Computed values

Ta3MoAsP3 [Amm2]; DFT (PBEsol); energy of formation -0.8 eV/atom
MoRu2Ni [P4/mmm]; MACE-MPA-0 (machine-learned potential); energy of formation 0.0 eV/atom
Ni<sub>2</sub>CuAl intermetallic [P4/mmm]; DFT (LDA); energy of formation -0.4 eV/atom; vs observed: Ni2CuAl (alloy, Pm-3m): formation enthalpy -155.6 kJ/mol (high-temperature direct reaction calorimetry)
lithium copper bromide (Li<sub>4</sub>CuBr<sub>5</sub>) [R3m]; PET-OMat-S (machine-learned potential); energy of formation -1.4 eV/atom